First-principles data

| Crystal | Symmetry | System | Functional | Remark | Result | measured |
|---|---|---|---|---|---|---|
| tetragonal Cd<sub>2</sub>Hg<sub>2</sub>ZnSe<sub>5</sub> | No. 119 | [001] axis strained by +2%, remaining dimensions unchanged | r²SCAN | - | computed electronic band gap 0.22 eV | - |
| hexagonal ordered InTe<sub>0.5</sub>Se<sub>0.5</sub> | No. 187 | - | HSEsol | - | computed electronic band gap 0.59 eV | - |
| tetragonal silver lanthanum tungstate | No. 82 | +1% [110] uniaxial strain | HSE06 | - | computed direct band gap 4.760 eV; strain energy E<sub>s</sub> 0.301 meV atom⁻¹; longitudinal stress in uniaxial tension (+) or compression (−) 0.795 GPa | - |
| tetragonal Ca<sub>2</sub>SnGeO<sub>6</sub> | No. 87 | - | r²SCAN | - | formation enthalpy -2.48 eV/atom | - |
| hexagonal Nb<sub>4</sub>InGaC<sub>2</sub> | No. 187 | - | WC | - | 589 nm reflectivity 48.97 %; optical constant n at 589 nm 3.912; absorption index k at 589 nm 2.557; optical constant n at 193 nm 1.966; absorption index k at 193 nm 2.804 | - |
| tetragonal MgCdHg<sub>2</sub>S<sub>4</sub> | No. 99 | - | BEEF-vdW | - | formation enthalpy -0.44 eV/atom | - |
| monoclinic Rb<sub>2</sub>Al<sub>2</sub>BiAsH<sub>2</sub> | No. 6 | -2.4% [010] uniaxial strain | GGA-PBEsol | - | conduction-band effective mass 0.12 m_e | - |
| monoclinic VPtS<sub>4</sub> | No. 8 | 120° spin-spiral state | rev-vdW-DF2 | - | mean NN distance 2.332 Å | - |
| Pd | Fm-3m | - | WC | - | near-Fermi-level density of states (DOS, window half-width ≈ 0.2 eV) 2.226 states/eV per atom; Fermi-surface average of v<sub>F</sub> 2.961 10⁵ m/s | - |
| orthorhombic V<sub>4</sub>CuNi<sub>3</sub> | No. 42 | - | GGA-PBEsol | - | average volume per atom 11.6 Å^3/atom | - |
| rhombohedral silver | No. 166 | - | HISS+SOC | - | computed electronic band gap 0.00 eV | Ag (Fm-3m): band gap 0 eV (a metal, no gap) |
| Sb3Se3O | P63/m | - | SG4 | - | average volume per atom 25.3 Å^3/atom | - |
| tetragonal SrCrF<sub>4</sub> | No. 140 | AFM stacking of FM (101) layers | HSE06 | - | average volume per atom 14.9 Å^3/atom | SrCrF4 (I4/mcm): volume 14.64 Å³/atom (diffraction) |
| tetragonal CoPd<sub>4</sub>Ni<sub>2</sub>Cu | No. 99 | -1% (001) biaxial strain | PBEsol+DMFT | - | largest persistent d-electron local moment in the paramagnet 1.841 Bohr magnetons; maximum equal-time d-shell moment 1.976 Bohr magnetons | - |
| trigonal MgHgBeS<sub>3</sub> | No. 156 | - | GGA-PBEsol | - | hole effective mass (harmonic mean over directions) 0.440 m_e; Hill shear modulus 17.60 GPa; VRH Young's modulus 48.42 GPa; single-crystal elastic constant C11 83.43 GPa; single-crystal elastic constant C12 46.81 GPa | - |
| triclinic Cu<sub>2</sub>InAlSSe<sub>3</sub> | No. 1 | - | PET-OMAD-S (machine-learned potential) | - | bulk elastic modulus 68 GPa | - |
| Hf5Al4 | P63/mcm | - | LDA | doubtful: it includes the strain energy of another functional's geometry | formation enthalpy -0.33 eV/atom | - |
| hexagonal ScPdGa | No. 194 | - | SevenNet-l3i5 (machine-learned potential) | without LO-TO splitting | highest phonon wavenumber at q = 0 (without LO–TO splitting) 250 cm-1 | - |
| monoclinic La<sub>2</sub>Mo<sub>2</sub>C<sub>3</sub> | No. 12 | -1.5% (100) biaxial strain | r²SCAN | - | longest La bond length in the first coordination shell 2.736 Å; out-of-plane strain normal to (100) 1.219 % | - |
| monoclinic cadmium tin arsenide | No. 8 | - | HSE06 | - | near-Fermi-level density of states (DOS, window half-width ≈ 0.2 eV) 0.058 states/eV per atom | - |
| MnFe3 | Pmmn | - | MEAM (force field) | - | Hill shear modulus 43.79 GPa; VRH Young's modulus 120.0 GPa; ν (Hill average) 0.370; polycrystalline P-wave velocity 5.229 km s⁻¹; S-wave velocity of the polycrystalline material 2.376 km s⁻¹; Debye characteristic temperature from elastic data 349.2 K | - |
| tetragonal CrPt<sub>2</sub>Cd | No. 123 | - | LDA | doubtful: it includes the strain energy of another functional's geometry | formation enthalpy -0.20 eV/atom | - |
| rhombohedral KLa<sub>2</sub>NbO<sub>6</sub> | No. 146 | - | HSE06 | doubtful: it includes the strain energy of another functional's geometry | formation enthalpy -3.10 eV/atom | - |
| CdHgZn3Se5 | Imm2 | +3% biaxial strain in the (001) plane | HSE03 | - | computed direct band gap 1.283 eV | - |